Computed values

At the MACE-MPA-0 (machine-learned potential) level, alpha-ThSi2-type LaSi2 shows an average volume per atom of 21.4 A^3/atom. According to r2SCAN, Cr8Al (I4/mmm) (-1% axial strain in the [001] direction) has an average volume per atom of 11.5 A^3/atom. According to LDA, CsBiSSe (R3m) (+1.6% biaxial strain in the (0001) plane) has an average volume per atom of 31.0 A^3/atom. According to r2SCAN+rVV10, ScHfPt4Si2 (Amm2) has an average volume per atom of 15.7 A^3/atom. At the LAK level, Zn2SeO (P-4m2) shows an average volume per atom of 17.1 A^3/atom. As measured, unstrained NiMn (Pm-3m) has a volume of 13.23 Å³/atom (diffraction). At the MEAM (force field) level, CsCl-type NiMn (under biaxial strain of +1% in the (001) plane) shows an average volume per atom of 11.6 A^3/atom. According to HSE06, Nb5Ge3 (I4/mcm) has an average volume per atom of 16.6 A^3/atom. Measurements on GaP (F-43m) find a volume of 20.24 Å³/atom (diffraction). At the GFN1-xTB (tight binding) level, rock-salt GaP (Fm-3m) shows an average volume per atom of 18.6 A^3/atom.